Calculated properties

Q: What does PBE+U give for orthorhombic EuPd2Si (space group Pnma)?
A: The cell length a is 7.628 Å, the cell length b is 6.952 Å and the lattice parameter c is 5.769 Å.

Task: estimate the PBE result for tetragonal TbNi9In2 (space group P4/mbm).
Answer: cell length a 8.222 Å and lattice parameter c 4.836 Å
As measured, it has a = 8.212, c = 4.821 Å (YNi9In2 type).

Q: What does PBEsol give for IrCo2Al (space group P4/mmm)?
A: The cell length a is 2.632 Å, the ρ is 11.85 g/cm3 and the average nearest-neighbor distance is 2.513 Å.

Task: estimate the LDA result for trigonal WCoAl (space group P3112).
Answer: cell length a 4.572 Å, lattice parameter c 6.395 Å, ρ 11.61 g/cm3 and average nearest-neighbor distance 2.558 Å

Q: What does PBEsol give for anatase-type ZrO2 (space group I41/amd) (-1.5% uniaxial strain along [001])?
A: The cell length a is 4.020 Å, the lattice parameter c is 10.50 Å, the ρ is 4.822 g/cm3, the average nearest-neighbor distance is 2.070 Å, the smallest first-neighbour distance of zirconium is 2.070 Å and the d_max from Zr to its first coordination shell is 2.133 Å.
In the lab, unstrained ZrO2 (phase not stated) shows a density of 5.9 g/cm³.

Task: estimate the PBE+D3(BJ) result for trigonal TaMoS2Se2 (space group P3m1).
Answer: cell length a 3.290 Å, lattice parameter c 12.31 Å, ρ 7.182 g/cm3 and average nearest-neighbor distance 2.477 Å

Q: What does PBEsol give for Zn2GeSiN4 (space group Pc) (+2.4% uniaxial strain along [001])?
A: The cell length a is 5.091 Å, the cell length b is 6.280 Å, the lattice parameter c is 5.466 Å, the ρ is 5.463 g/cm3, the average nearest-neighbor distance is 1.850 Å and the smallest first-neighbour distance of silicon is 1.756 Å.

Q: What does PBE give for hexagonal silica (SiO2) (space group P6322) ((11-20) in-plane biaxial strain of -0.75%)?
A: The cell length a is 5.074 Å, the lattice parameter c is 8.564 Å, the ρ is 2.080 g/cm3, the average nearest-neighbor distance is 1.616 Å, the smallest first-neighbour distance of silicon is 1.609 Å and the d_max from Si to its first coordination shell is 1.624 Å.
As measured, unstrained SiO2 (amorphous) has a density of 2.27 g/cm³ (300 K). As measured, unstrained SiO2 (β-tridymite (intermediate), P6322) has a = 5.01 Å.

Q: What does rVV10 give for Ge2As2Te5 (space group P-3m1) (+1.2% biaxial strain in the (0001) plane)?
A: The cell length a is 4.278 Å, the lattice parameter c is 16.70 Å, the ρ is 5.856 g/cm3, the average nearest-neighbor distance is 2.976 Å, the smallest first-neighbour distance of arsenic is 2.907 Å and the d_max from As to its first coordination shell is 3.105 Å.
When unstrained Ge2As2Te5 (trigonal, P-3m1) is measured, a = 4.084, c = 17.01 Å and the density is 6.3 g/cm³ (X-ray density).

Task: estimate the PBE result for Ti2TaWCo8 (space group R3m) (+1% biaxial strain in the (0001) plane).
Answer: cell length a 4.748 Å, lattice parameter c 22.89 Å, ρ 10.39 g/cm3, average nearest-neighbor distance 2.466 Å, smallest first-neighbour distance of tantalum 2.730 Å and d_max from Ta to its first coordination shell 2.942 Å

Q: What does PBE give for trigonal ordered Ta0.5Nb0.5As0.5P0.5 (space group P3m1)?
A: The cell length a is 3.368 Å, the lattice parameter c is 6.837 Å, the ρ is 9.388 g/cm3, the average nearest-neighbor distance is 2.565 Å, the smallest first-neighbour distance of arsenic is 2.633 Å and the d_max from As to its first coordination shell is 2.640 Å.

Q: What does PBEsol give for hexagonal CaCo2Zn9 (space group P6/mmm) ((0001) in-plane biaxial strain of -2.4%)?
A: The cell length a is 8.134 Å, the lattice parameter c is 3.040 Å, the ρ is 7.115 g/cm3, the average nearest-neighbor distance is 2.486 Å, the smallest first-neighbour distance of zinc is 2.348 Å and the d_max from Zn to its first coordination shell is 3.099 Å.

Q: What does PBEsol give for orthorhombic ordered CrSe0.5Te0.5 (space group Amm2) ((100) in-plane biaxial strain of -1.5%)?
A: The cell length a is 6.150 Å, the cell length b is 3.823 Å, the lattice parameter c is 6.480 Å, the ρ is 6.770 g/cm3, the average nearest-neighbor distance is 2.619 Å and the smallest first-neighbour distance of chromium is 2.577 Å.

Task: estimate the PBEsol result for cubic strontium molybdate(IV) (space group Pm-3m).
Answer: cell length a 3.949 Å, ρ 6.243 g/cm3 and average nearest-neighbor distance 2.138 Å
As measured, it has a = 3.975 Å (perovskite) and a density of 6.127 g/cm³ (cubic perovskite, theoretical density).

Q: What does PBE give for cubic Laves phase NbCr2 ((111) in-plane biaxial strain of +2%)?
A: The cell length a is 6.985 Å, the ρ is 7.685 g/cm3, the average nearest-neighbor distance is 2.571 Å, the smallest first-neighbour distance of niobium is 2.842 Å, the d_max from Nb to its first coordination shell is 3.050 Å and the εzz (z normal to the (111) plane) is -2.169 %.
Experiment gives unstrained NbCr2 (C15, Fd-3m) a density of 7.7 g/cm³ (298 K). Experiment gives unstrained NbCr2 (Fd-3m) a = 6.99 Å.

Task: estimate the PBEsol result for VN (space group P63/mmc) (-0.5% biaxial strain in the (0001) plane).
Answer: cell length a 2.729 Å, lattice parameter c 5.116 Å, ρ 6.535 g/cm3, average nearest-neighbor distance 2.030 Å, smallest first-neighbour distance of vanadium 2.030 Å and d_max from V to its first coordination shell 2.030 Å
As measured, unstrained VN (Fm-3m) has a density of 6.13 g/cm³ (298 K).

Task: estimate the PBEsol result for trigonal TaNbCN (space group P3m1).
Answer: cell length a 3.232 Å, lattice parameter c 5.876 Å, ρ 9.366 g/cm3, average nearest-neighbor distance 2.028 Å, smallest first-neighbour distance of carbon 2.025 Å and d_max from C to its first coordination shell 2.078 Å

Q: What does r²SCAN give for monoclinic ordered GeSe0.375Te0.625 (space group Cm) ((001) in-plane biaxial strain of -1.5%)?
A: The cell length a is 7.571 Å, the cell length b is 4.038 Å, the lattice parameter c is 27.14 Å, the ρ is 5.830 g/cm3, the average nearest-neighbor distance is 2.719 Å and the smallest first-neighbour distance of selenium is 2.626 Å.

Task: estimate the PBE+D3(BJ) result for trigonal Bi2SbSe3 (space group P3m1).
Answer: cell length a 4.179 Å, lattice parameter c 22.54 Å, ρ 7.568 g/cm3 and average nearest-neighbor distance 2.909 Å

Q: What does PBE give for monoclinic MgCu2TiO4 (space group C2/m)?
A: The cell length a is 11.62 Å, the cell length b is 3.061 Å, the lattice parameter c is 5.331 Å, the ρ is 4.673 g/cm3, the average nearest-neighbor distance is 1.889 Å and the ∠(a, c) of the conventional cell is 99.24 degrees.

Q: What does r²SCAN give for RuCo3NiSi10 (space group Cm)?
A: The cell length a is 12.62 Å, the cell length b is 3.767 Å, the lattice parameter c is 9.362 Å, the ρ is 5.243 g/cm3, the average nearest-neighbor distance is 2.304 Å and the ∠(a, c) of the conventional cell is 118.5 degrees.

Task: estimate the PBE result for monoclinic CuZr (space group Cm) ((100) in-plane biaxial strain of +2%).
Answer: cell length a 6.407 Å, cell length b 8.448 Å, lattice parameter c 5.518 Å, ρ 7.226 g/cm3, average nearest-neighbor distance 2.685 Å and smallest first-neighbour distance of zirconium 2.757 Å
As measured, unstrained CuZr (amorphous) has a density of 7.3 g/cm³.

Q: What does PBEsol give for tetragonal CrWVO6 (space group P-421m) ((001) in-plane biaxial strain of +2.4%)?
A: The cell length a is 4.707 Å, the lattice parameter c is 8.571 Å, the ρ is 6.693 g/cm3, the average nearest-neighbor distance is 1.950 Å, the smallest first-neighbour distance of tungsten is 1.929 Å and the d_max from W to its first coordination shell is 1.981 Å.

Task: estimate the PBEsol result for hexagonal LaIr3Ge2 (space group P6/mmm) (uniaxial strain ε = -1.5% along [1-100]).
Answer: cell length a 5.573 Å, lattice parameter c 3.819 Å, ρ 13.79 g/cm3, average nearest-neighbor distance 2.615 Å, smallest first-neighbour distance of iridium 2.491 Å and d_max from Ir to its first coordination shell 2.824 Å